DFT results

compound; symmetry; system; functional; mean atomic volume [Å³/atom]; measured
AlB2-type manganese diboride; P6/mmm; uniaxial [1-100] strain of -0.75%; r2SCAN; 7.8; unstrained MnB2 (P6/mmm): volume = 7.92 Å³/atom (diffraction)
ordered Hg0.75Zn0.25Se0.25Te0.75; R3m; -; PBEsol; 31.4; -